LDA run on Rb2In2(Te4O10)(TeO3)2 (P-1) finished: volume = 16 Å³ per atom [lab value: volume = 17.27 Å³/atom (298 K, diffraction)]